Compound & Symmetry & System & Method & Remark & Result & experiment \\
\hline
CSi3Y5 (20-21) & No. 193 & - & r²SCAN & - & surface energy σ 1.20 J/m² & - \\
Li3MoO4 & No. 121 & - & DD-RSH-CAM with spin-orbit coupling & - & computed minimum direct energy gap less the fundamental gap with the dielectric-dependent range-separated hybrid DD-RSH-CAM 0.04 eV & - \\
Rh7Ru & No. 225 & - & r²SCAN & - & phonon-limited resistivity at room temperature along the most conductive direction (r2SCAN, with any spin-orbit correction) 7.17 micro-ohm cm & - \\
O4SnSr2 & No. 138 & - & r²SCAN & - & density 5.71 g/cm3; energy relative to competing phases -11 meV/atom; cohesive energy Ec 5.24 eV/atom & - \\
Hg4Te3S & P-43m & - & HSE06 & - & net spin moment 0.00 μB/atom & - \\
Ti3GeO8 & C222 & - & r²SCAN & without LO-TO splitting & maximum zone-center phonon frequency (no LO-TO splitting) 827 cm⁻¹ & - \\
Ag2CdGeSe4 & No. 7 & - & HSE06 & - & computed smallest direct gap 1.27 eV & - \\
SnS2 & Fd-3m & temperature: 300 & Boltzmann equation in PET-MAD, on a structure that the potential relaxed and DFT didn't & - & relative coherence contribution to the lattice thermal conductivity at room temperature (BTE, machine-learned potential) 5.69 %; proportion of heat-carrying phonon scattering due to 4-phonon interactions at room temperature (Peierls-Boltzmann equation, machine-learning force field) 3.8 %; Λ50 at room temperature (phonon BTE, MLIP) 86.9 nm; 300 K lattice thermal conductivity (LTC) along a from the Peierls–Boltzmann equation using a machine-learned potential 6.57 W m⁻¹ K⁻¹; lattice thermal conductivity κb at room temperature from BTE calculations with an ML potential 6.57 W m⁻¹ K⁻¹; c-axis κ_lat at room temperature from Boltzmann transport with a machine-learned force field 6.57 W m⁻¹ K⁻¹ & SnS2 (P-3m1): thermal conductivity = 3.45 W/(m K) (nanostructure, 16 nm, in the basal plane, 295 K, microfabricated thermoelectric measurement platform) \\
CsF5OTiZn & No. 74 & - & Boltzmann transport with scattering in proportion to the density of states (r2SCAN's bands fitted to HSE06's, with spin-orbit coupling) & - & Seebeck coefficient α with DOS-proportional scattering at an n-type doping level of 10²¹ cm⁻³ and 600 K -249 uV/K; Seebeck coefficient α with DOS-proportional scattering at a p-type doping level of 10²¹ cm⁻³ and 600 K 203 uV/K & - \\
Zr3Al3N & Fd-3m & - & r²SCAN & - & E_form -0.94 eV/atom & - \\
CuSbS3 & R-3 & - & r2SCAN+rVV10 & - & computed Kane parameter Ep for the transition across the lowest direct bandgap 0.00 eV & - \\
Sr2Sn & Pnma & - & r2SCAN+rVV10 & - & density 4.33 g/cm3; energy relative to competing phases -68 meV/atom; cohesive energy Ec 3.22 eV/atom & density = 4.29 g/cm³ (NiSiTi type, X-ray diffraction) \\